Calculated properties

[DFT (r2SCAN)] L21 TaCo₂Al: volume = 13.0 Å3/atom
[MACE-MPA-0 (machine-learned potential)] Sn₆SiO₈ (F4̄3m), at 5 GPa: volume = 16.6 Å3/atom [experiment: Sn6SiO8 (P63mc) at ambient pressure: volume = 18.77 Å³/atom (diffraction)]
[DFT-PBEsol] Na₃VS₂Se₂ (Cmm2): volume = 41.1 Å3/atom
[DFT-PBEsol] RbNa₂H₃ (Immm), ε_[001] = +1.5%, uniaxial: volume = 18.1 Å3/atom
[SG4] Mg₃Ir₂RhSi₃ (P6̄2m): volume = 14.5 Å3/atom
[r2SCAN+D3(BJ)-ATM+SOC] Hg₂STe (P3m1): volume = 29.9 Å3/atom
[DFT-PBEsol] Li₂GeSiS₄ (Fmm2): volume = 19.7 Å3/atom
[r2SCAN+rVV10] LiAg₂Ge (Fm3̄m): volume = 15.8 Å3/atom [experiment: volume = 15.82 Å³/atom (diffraction)]
[TPSS] Cs₂MgSnTe₄ (I4̄2m): volume = 40.6 Å3/atom
[rigid-ion Morse (force field)] Mg2GeO4 (Cmc21): volume = 9.6 Å3/atom [experiment: Mg2GeO4 (Fd-3m): volume = 10.01 Å³/atom (diffraction)]
[HSEsol] MgScAg₂ (Fm3̄m): volume = 18.6 Å3/atom
[PET-OMat-S (machine-learned potential)] Au₂In₂BiSb (P4̄m2), (001) biaxial strain, ε = +1%: volume = 26.7 Å3/atom